Computed values

trigonal Al2InP3 (P3m1), pressure: 8 GPa
functional: DFT (PBE)
electron effective mass: 0.34 electron masses

beta-tridymite SiO2
functional: CHGNet 0.3.0+D3(BJ) (machine-learned potential)
volume: 17.2 Å³ per atom
measured: volume 15.23 Å³/atom (diffraction)

Rb2Mg2SbBi (P4mm), +1% uniaxial strain along [001]
functional: DFT (PBE)
mean transverse strain: -0.193 %

B2 AlFe, ε_[001] = -2%, uniaxial
functional: MACE-MPA-0 (machine-learned potential)
lowest optical phonon at the zone centre (negative if imaginary): 296.8 cm⁻¹